DFT results

crystal  space group  case  method  remark  result  expt.
MnCoGe  P63/mmc, no. 194  -  HSE06  -  density of states N(E) averaged over approximately E_F ± 0.4 eV 0.255 states/eV per atom; spin polarization around the Fermi energy -5.24 %; largest local spin magnetic moment μ_spin 3.762 μ_B  ordered moment = 2.4 μB (hexagonal Ni2In-type, for Mn, NMR)
CsIn5S8  C2/m, no. 12  point defect Cl_S (site 3 of 4), 4.17% Cl-doped  HSE06  -  theoretical maximum bandgap in the neighbourhood of the Fermi energy 2.209 eV; theoretical energy gap between occupied and unoccupied states 0.000 eV  -
Ti3B4 (100)  Immm, no. 71  thickness t = 4.5 Å  r²SCAN  -  workfunction 3.95 eV  -
MoCuAl4  P4/mmm, no. 123  vanadium dopant on a Mo site, 1 out of 4  PBEsol  doubtful  total spin moment per cell 0.310 μ_B  -
CaFe2C2  Fddd, no. 70  -  PET-OMat-S (machine-learned potential)  -  compression modulus 183 GPa  -
InGaAs2  Cmmm, no. 65  -  r²SCAN+D3(BJ)  doubtful: it includes the strain energy of another functional's geometry  formation enthalpy -0.31 eV per atom  -
Cs3Rb3Bi2  -  (11-20) film, about 10 Å thick, with Na for the outermost Cs  PBEsol  -  average nearest-neighbor distance ⟨d_NN⟩ 3.411 angstrom; thickness excluding van der Waals radii 8.682 angstrom; nearest-neighbour distance from a substitution site to the rest of the slab 3.116 angstrom  -
Ag2PdO2 (110)  C2/m, no. 12  thickness t = 5.6 Å  HSE06  doubtful: the cells may differ in a second way, such as a distortion that only some of them made, so their differences needn't come from the stated change  specific surface energy 1.18 J/m^2  -
BaScCuTe3  Cmcm, no. 63  point defect Sc_i^{0}, periodic cell with 36 atoms  r²SCAN  doubtful: the moment doesn't fit the electron count, so bands are partly filled on this k-mesh  total spin moment per cell 1.558 μ_B; largest local spin magnetic moment μ_spin 0.549 μ_B  -
In2PBi  I-42d  (110) surface, 6.7 Å film  HISS+SOC  -  theoretical minimum direct band gap 0.908 eV  -
BaSr3Ni2Bi2O12  P-4m2, no. 115  -  r²SCAN  -  formation enthalpy -1.90 eV per atom  -
Zr3C  -  (11-20)-oriented slab, ~8 Å thick, outermost Zr replaced by Ta  PBEsol  -  workfunction 3.60 eV  -
MgMn2P2O8F2  P-1  -  PBEsol0  -  theoretical maximum bandgap in the neighbourhood of the Fermi energy 4.057 eV; theoretical energy gap between occupied and unoccupied states 4.057 eV; largest local spin magnetic moment μ_spin 3.484 μ_B  -
CaMgAg5  I-4m2, no. 119  -  PBEsol  -  formation enthalpy -0.22 eV per atom  -
InAl3P3As  Cm, no. 8  point defect v_As^{0}, periodic cell with 48 atoms  r²SCAN  -  mean radial shift ⟨Δr⟩ of the defect's first neighbours (negative if inward) -0.203 angstrom; largest displacement of a host atom 0.302 angstrom  -
ZnHg2SeTe2  C2, no. 5  -  HSE06  -  lattice parameter a 7.279 angstrom; b 4.942 angstrom; lattice parameter c 10.17 angstrom; calculated density 7.302 g cm⁻³; average nearest-neighbor distance ⟨d_NN⟩ 2.583 angstrom; average nearest-neighbor distance around Zn (CN = 4) 2.697 angstrom  -
Sn2SiGe2  P1, no. 1  point defect Sn_i^{0}, 30 atoms per supercell, pure elements as reference  TM  doubtful: it includes the strain energy of another functional's geometry  E_form 1.89 eV  -
MnB2SnO6  R-3  neutral H interstitial, 40-atom cell  r²SCAN  -  largest displacement of a host atom 0.588 angstrom  -
InGa3Al2N6 (100)  C2, no. 5  thickness t = 4.8 Å  r²SCAN  -  specific surface energy 2.21 J/m^2  -
L12 Ni3Ge  Pm-3m  -  r²SCAN  doubtful: the average over energy may be far from the value at the Fermi level itself, and can even change the other way  density of states N(E) averaged over approximately E_F ± 0.4 eV 0.642 states/eV per atom  -
RbK2H2F (110)  I4/mmm, no. 139  thickness t = 5.6 Å  LDA  -  ionization potential 3.53 eV  -
CaSc2In3  P4/mmm, no. 123  -  r²SCAN  -  mean atomic volume 24.2 Å³/atom  -
Ca2CuFeO3S  -  (100)-oriented slab, ~8 Å thick, outermost Fe replaced by Al  optPBE-vdW  -  density of states N(E) averaged over approximately E_F ± 0.2 eV 0.189 states/eV per atom; spin polarization around the Fermi energy -54.77 %; largest local spin magnetic moment μ_spin 2.995 μ_B  -
Sc6ZnSe5  C2/m, no. 12  point defect v_Se^{0} (site 1 of 3), periodic cell with 36 atoms  PBEsol  -  density of states N(E) averaged over approximately E_F ± 0.4 eV 0.481 states/eV per atom  -